We ran PET-OMat-S (machine-learned potential) on MnP-type FeP (Pnma) and found that its volume is 11 Å³/atom. In the lab, FeP (Pnma) shows a volume of 11.80 Å³/atom (diffraction).

We ran MACE-MPA-0 (machine-learned potential) on CoAl2 (P-3m1) (at 8 GPa) (remark: without LO-TO splitting) and found that its top optical phonon is 363 cm-1.

When Ag5CuSn2 (No. 25) is calculated with PW91, the lowest optical phonon at the zone centre (negative if imaginary) is 49.62 cm⁻¹.

We ran PBEsol on Zn2HfSnO6 (No. 146) and found that its shear modulus (Hill average) is 78.82 GPa, its Young's modulus (Hill average) is 207.0 GPa, its elastic constant C11 is 313.7 GPa, its elastic constant C12 is 148.3 GPa and its elastic constant C13 is 125.4 GPa.

We ran PBEsol on Ba2ZrTiO6 (No. 123) (pressurized to 6 GPa) (remark: doubtful) and found that its hole mass (harmonic mean over directions) is 1.191 m_e.

When an isolated sheet of CaHgCl4 is calculated with PBEsol (remark: doubtful), the lowest optical phonon at the zone centre (negative if imaginary) is 24.74 cm⁻¹.

We ran PBE on Be3CdO4 (No. 121) and found that its shear modulus (Hill average) is 79.30 GPa, its Young's modulus (Hill average) is 205.4 GPa, its elastic constant C11 is 264.4 GPa, its elastic constant C12 is 128.2 GPa and its elastic constant C13 is 132.3 GPa.

We ran PBE on AuAsF4 (No. 65) (remark: doubtful) and found that its hole mass (harmonic mean over directions) is 0.906 m_e.

We ran PW91 on K2BiNbO6 (No. 225) and found that its calculated band gap is 0.4 eV.

When Cd3CoSe2S2 (No. 38) (antiferromagnetic order between adjacent (001) planes) is calculated with PBE, the volume is 26 Å³/atom.

We ran LAK on Al5PAs3Sb (No. 8) and found that its hole mass (harmonic mean over directions) is 0.373 m_e.

We ran rSCAN on CaMnN2 (No. 194) (antiferromagnetic order between adjacent (10-10) planes) and found that its net moment is 0.0 μB/atom.

When CaMn4O8 (No. 166) ((0001) in-plane biaxial strain of -1%) is calculated with PBE, the net moment is 0.8 μB/atom.

We ran r²SCAN on Pb3Hf2ZrO9 (P4/mmm) and found that its energy of formation is -2.8 eV/atom.

When LaIr3 (No. 166) is calculated with LDA, the volume is 18 Å³/atom.

We ran WC on HfSn2TiO8 (No. 12) and found that its hole mass (harmonic mean over directions) is 1.704 m_e.

When chalcopyrite CuAlTe2 (under uniaxial strain of +2.4% in the [110] direction, other dimensions fixed) is calculated with PBEsol, the lowest optical phonon at the zone centre (negative if imaginary) is 53.14 cm⁻¹.

When Hf4VTa5Si6 (P3) is calculated with PET-OMAD-S (machine-learned potential), the energy of formation is -0.7 eV/atom.

We ran PBEsol on CaPbTi2O6 (Pmm2) (-1.5% uniaxial strain along [010]) and found that its longest distance from O to its first shell of neighbours is 1.983 Å and its mean transverse strain is 0.994 %.

We ran rVV10 on AlBNAs (No. 156) (remark: doubtful) and found that its density of states within about 0.2 eV of the Fermi level is 0.175 states/eV per atom.

We ran r²SCAN on Ni3Ag3Sn2 (No. 6) and found that its volume is 16 Å³/atom.

We ran r²SCAN on AuCu3Sn4 (No. 12) ((001) in-plane biaxial strain of +0.8%) and found that its density of states within about 0.2 eV of the Fermi level is 0.310 states/eV per atom, its energy relative to the unstrained cell is 1.161 meV/atom and its mean in-plane stress, positive in tension is 1.170 GPa.

When GaAlBN3 (No. 156) (pressurized to 6 GPa) is calculated with HSE06@PBE, the calculated smallest direct gap is 4.787 eV.

We ran PBE on La2MnAlO6 (No. 123) (pressurized to 10 GPa) and found that its density of states within about 0.2 eV of the Fermi level is 0.199 states/eV per atom and its spin polarisation near the Fermi level is -47.48 %.